BaSnS2 (P21/c): calculated and measured properties

Debye temperature
- calculated, r²SCAN+rVV10: 209 K
- expt.: 198 K (monoclinic, powder, calorimetric, heat capacity)